Calculated properties

Rb2PtC2 (P-3m1); r2SCAN+rVV10; energy of formation: -0.13 eV per atom
Bi<sub>2</sub>GeTe<sub>4</sub> (R-3m, rhombohedral); DFT-r2SCAN; energy of formation: -0.19 eV per atom [lab value: formation enthalpy -149.8 kJ/mol (powder, 298 K, EMF of concentration cells)]
hexagonal YSi<sub>2</sub>, dilute-limit Al incorporation; DFT-r2SCAN; heat of solution of Al: -0.22 eV; heat of solution of Al at saturation: -0.15 eV; change of volume by one atom of Al: 4.1 Å³
ScZr3B (Pm-3m); DFT-r2SCAN; volume: 21.4 Å³ per atom
BaLu<sub>2</sub>O<sub>4</sub> (Pnma, orthorhombic), (001) surface plane; band alignment in G0W0 (on r2SCAN's bands) (remark: about 1.8 eV less on a face of like energy); ionisation energy by G0W0 at the most stable face: 6.30 eV; electron affinity by G0W0 at the most stable face: 0.92 eV
Be15InSi16As32 (I-4); r2SCANh; net moment: 0.00 μB per atom
Sm<sub>4</sub>RhCu<sub>3</sub> (Pmm2, orthorhombic), (001) surface plane; DFT-r2SCAN; surface energy: 0.84 J/m²
Co<sub>2</sub>(PO<sub>4</sub>)F (Cc, monoclinic); r2SCAN+U; density: 4.33 g/cm³
BaMg<sub>11</sub>Al (C2/m, monoclinic), (021) surface plane; DFT-r2SCAN; surface energy: 0.73 J/m²
Ir<sub>3</sub>Ge<sub>4</sub> (Pnma, orthorhombic), (211) surface plane; DFT-r2SCAN; surface energy: 1.36 J/m²
L12 ScAl<sub>3</sub> (Pm-3m, cubic); MS2; density: 3.07 g/cm³; states at Fermi level: 0.31 per eV per atom [lab value: density 3.032 g/cm³ (X-ray density)]
LaCu<sub>3</sub>O<sub>4</sub> (Pm-3n, cubic), (110) surface plane; DFT-r2SCAN; adsorption energy of H by r2SCAN: -1.107 eV